{"compound": "Cu₄AlGaO₇", "space_group": "P6₃/mmc, No. 194", "method": "SevenNet-0 (machine-learned potential)", "lowest optical phonon frequency at Γ (imaginary shown as negative) [1/cm]": 14.38}
{"compound": "CsAsCl6", "space_group": "F-43m", "method": "PBEsol", "arithmetic mean of the Voigt and Reuss shear moduli [GPa]": 2.05, "Young's modulus (Voigt–Reuss–Hill average) [GPa]": 5.45, "c11 [GPa]": 6.91, "c12 [GPa]": 4.62, "c44 [GPa]": 3.01}
{"compound": "CsCl-type caesium bromide", "space_group": "Pm-3m, No. 221", "system": "-2.4% biaxial (110) strain at constant perpendicular cell length", "expt.": "unstrained CsBr (Pm-3m): band gap = 7.3 eV", "method": "EV93", "theoretical lowest direct bandgap [eV]": 5.408}
{"compound": "Rh₃ReAs₄", "space_group": "Pm, No. 6", "system": "(001)-plane biaxial strain: +1%", "method": "r2SCAN", "cell length a [Å]": 5.741, "lattice constant b [Å]": 3.563, "unit cell dimension c [Å]": 6.184, "density [g/cm^3]": 10.43, "⟨dNN⟩ [Å]": 2.453, "minimum first-shell coordination distance d_min of Rh [Å]": 2.456}
{"compound": "Sr₃WS₆", "space_group": "C2/m, No. 12", "method": "r2SCAN", "remark": "doubtful", "hole effective mass (harmonic mean over directions) [mₑ]": 0.524}
{"compound": "Ru₃CuAl₄", "space_group": "Cmmm, No. 65", "method": "r2SCAN-L", "V/N [Å³ per atom]": 13.4}
{"compound": "Ru2Pt4CoCu", "space_group": "C222", "method": "r2SCAN", "D(E) averaged from about 0.2 eV below to about 0.2 eV above EF [states/eV per atom]": 0.897, "degree of spin polarisation around EF [%]": 6.69, "maximum spin magnetic moment on a single atom [μ_B]": 2.060}
{"compound": "Cs₂PbF₂Br₄", "space_group": "C2/m, No. 12", "method": "r2SCAN", "enthalpy of formation [eV atom⁻¹]": -1.81}
{"compound": "InAl₄AsPSb₃", "space_group": "P1, No. 1", "system": "P1 ordering, 60% unlike pairs", "method": "PBEsol", "enthalpy of formation [eV atom⁻¹]": -0.21}
{"compound": "Ag2CuPO4", "space_group": "P1", "system": "+1.6% uniaxial strain along [001]", "method": "HSE06", "V/N [Å³ per atom]": 13.4}
{"compound": "Cd₃ZnS₂Te₂", "space_group": "Pmm2, No. 25", "method": "Stillinger-Weber (force field)", "arithmetic mean of the Voigt and Reuss shear moduli [GPa]": 26.57, "Young's modulus (Voigt–Reuss–Hill average) [GPa]": 68.61, "Voigt-Reuss-Hill Poisson ratio ν_VRH": 0.291, "longitudinal wave speed cL in a polycrystal [km s⁻¹]": 4.085, "polycrystalline transverse sound velocity [km s⁻¹]": 2.217, "θD^el [K]": 243.3}
{"compound": "Nb₃C₂N", "space_group": "Immm, No. 71", "method": "PET-OMAD-S (machine-learned potential)", "enthalpy of formation [eV atom⁻¹]": -0.85}
{"compound": "Rb₂K₂CdBi₂", "space_group": "R-3m, No. 166", "system": "(10-10)-plane biaxial strain: +2%", "method": "SevenNet-l3i5 (machine-learned potential)", "V/N [Å³ per atom]": 53.3}
{"compound": "MnFeGe₂", "space_group": "P4/mmm, No. 123", "system": "(100)-plane biaxial strain: -0.75%", "method": "LDA", "magnetic moment [μB per atom]": 0.00}
{"compound": "SiSe₃", "space_group": "P2₁/m, No. 11", "method": "rev-vdW-DF2", "V/N [Å³ per atom]": 24.1}
{"compound": "spinel CdGa2O4", "space_group": "Fd-3m", "system": "at 4 GPa", "method": "optB88-vdW", "hole effective mass (harmonic mean over directions) [mₑ]": 1.467}